Computed values

ZrWS3Se (P3m1), fixed WMoS3Se cell by PBE+D3(BJ) -> mean nearest-neighbour (NN) spacing 2.490 angstrom, mean distance d_avg of the 6 nearest atoms from the Zr site 2.571 angstrom
titanium dioxide (P6_222), at a pressure of 6 GPa by PBE -> cell volume per atom 18.7 Å³/atom; vs measured: TiO2 (P42/mnm) at ambient pressure: volume 10.41 Å³/atom (diffraction)
GaInNSb (P3m1) by LDA -> cell volume per atom 19.7 Å³/atom
ZrTiSnSe6, sheet, +2.4% biaxial strain in its plane by r2SCAN -> mean nearest-neighbour (NN) spacing 2.625 angstrom, height difference Δz between the highest and lowest atoms 3.199 angstrom, shortest bond length from Se to its first coordination sphere 2.504 angstrom, maximum first-shell bond length around selenium 2.845 angstrom
Bi3Se4Br (C2/m) by SevenNet-l3i5+D3(BJ) (machine-learned potential) -> cell volume per atom 28.2 Å³/atom
zinc-blende AlP (F-43m), -0.8% biaxial strain in the (110) plane by PBE0 -> computed electronic band gap 3.02 eV; vs measured: unstrained AlP (F-43m): band gap 2.5 eV (0 K)
CoRu (R-3m) by RPBE (remark: not the ground state) -> electronic DOS in a window of about ±0.2 eV centered on the Fermi energy 1.498 states/eV per atom, Fermi velocity averaged over the Fermi surface 3.758 10⁵ m/s, spin polarization around the Fermi energy -19.52 %, maximum local spin moment 1.389 μ_B
PtVTe4 (P2/m) by rev-vdW-DF2 -> magnetic moment 0.26 Bohr magnetons per atom
gallium arsenide (P6_3mc), fixed InAs cell by GFN1-xTB (tight binding) -> bulk elastic modulus 26 GPa; vs measured: unstrained GaAs (F-43m): bulk modulus 75.4 GPa (single crystal, 298 K, from single-crystal elastic constants)
Mo2Se3Te (P3m1) by PBE+D3(BJ) -> lattice parameter a 3.331 angstrom, lattice parameter c 12.97 angstrom, crystallographic density Dx 7.414 g/cm3, mean nearest-neighbour (NN) spacing 2.561 angstrom, shortest bond length from Te to its first coordination sphere 2.703 angstrom, maximum first-shell bond length around tellurium 2.703 angstrom
Cd3Pd (Pm-3m) by MACE-MPA-0 (machine-learned potential) -> longitudinal wave speed cL in a polycrystal 3.372 km s⁻¹, polycrystalline transverse sound velocity 1.559 km s⁻¹, Debye temperature derived from elastic moduli 194.9 K
Ga12NiGd4 (Im-3m) by PBE+U -> enthalpy of formation -0.55 eV/atom
Mn6Ti2NaO13 (R-3) by PBE+U -> maximum local spin moment 4.080 μ_B
CoAl3 (Pm-3m) by r2SCAN (remark: doubtful: it includes the strain energy of another functional's geometry) -> enthalpy of formation -0.19 eV/atom; vs measured: CoAl3 (phase not stated): formation enthalpy -36.4 kcal/mol (298 K)
magnesium silicon phosphide (Pna2_1) by PBEsol -> cell volume per atom 20.8 Å³/atom; vs measured: MgSiP2 (I-42d): volume 20.65 Å³/atom (diffraction)
Ca3AsCl3 (Pm-3m) by PET-MAD-S 1.6 (machine-learned potential) -> VRH shear modulus G 27.79 GPa, E_VRH 67.46 GPa, second-order elastic constant C11 92.88 GPa, second-order elastic constant C12 12.48 GPa, second-order elastic constant C44 21.62 GPa, Poisson's ratio (Hill) 0.214